Simulation summary

r2SCAN predicts that a neutral S vacancy (site 1 of 2) in La6As2SeS3 (C2/m) (36-atom cell) has an electronic DOS in a window of about ±0.4 eV centered on the Fermi energy of 0.489 states/eV per atom.
r2SCAN gives CoAsO4 (C2/m, #12) an effective mass of electrons of 1.10 mₑ.
r2SCAN predicts that the Zn_Cd defect (site 3 of 3) in MgCd6Te7 (Cm, #8) (1 in 12) has a substitutional energy of 0.1 eV.
HSE06 predicts that Cs3RbBr4F4 (Amm2) has a shear modulus (VRH average) of 6.42 GPa, an E_VRH of 17.10 GPa, a ΔH_mix relative to RbBrF (I4/mmm) and CsBrF (I4/mmm) of 4.100 meV atom⁻¹, a νH of 0.332, a longitudinal wave velocity of the polycrystalline aggregate of 2.540 km s⁻¹ and a shear sound speed (polycrystalline) of 1.275 km s⁻¹.
r2SCAN gives the Sn_Tl defect in Na2TlFeO4 (P2/m, #10) (1 in 4) (remark: doubtful) a total magnetization of the cell of 0.000 μB and a maximum site-projected spin moment of 3.964 μB.
PBEsol predicts that WZ indium arsenide has a volume per atom of 28 Å^3/atom. In the lab, InAs (F-43m) shows a volume of 27.79 Å³/atom (diffraction).
r2SCAN+rVV10 predicts that Fe substituting for Rh in C15 LaRh2 (Fd-3m) (1 in 16) has a spin polarization near EF of -10.15 %, a total magnetization of the cell of 3.304 μB and a maximum site-projected spin moment of 3.124 μB.
EV93 predicts that BaY2Ag3 (P4/mmm, #123) has an electronic DOS in a window of about ±0.2 eV centered on the Fermi energy of 0.746 states/eV per atom.
r2SCAN gives the H_N defect in V3PtN (Pm-3m, #221) (1 in 7) an electronic DOS in a window of about ±0.4 eV centered on the Fermi energy of 0.864 states/eV per atom.
LDA predicts that the Cd_Mg defect in Mg2TaPt3 (P4/mmm, #123) (1 in 8) has a substitutional energy of 0.9 eV.
r2SCAN gives the Nb_Ta defect in TaFeCo4 (F-43m, #216) (1 in 4) a substitutional energy of 0.1 eV.
PBEsol gives Li4CuNCl2 (Immm, #71) a shear sound speed (polycrystalline) of 3.095 km s⁻¹ and a Debye characteristic temperature from elastic data of 412.6 K.
PBEsol gives BaMgBi2 (P4/nmm, #129) (remark: without LO-TO splitting) a highest Γ-point phonon frequency of 251 1/cm.
TM gives the Au_Si defect (10-fold site) in pentatantalum trisilicide (Fmmm, #69) (1 in 12) an electronic DOS in a window of about ±0.4 eV centered on the Fermi energy of 0.318 states/eV per atom.
HISS predicts that the Sb_Si defect (4-fold site) in Sr2Pd4ZnSi3 (P-4m2, #115) (1 in 12) has an electronic DOS in a window of about ±0.4 eV centered on the Fermi energy of 0.347 states/eV per atom.
r2SCAN predicts that arsenopyrite-type rhodium diphosphide has a minimum interatomic distance of 2.215 angstrom.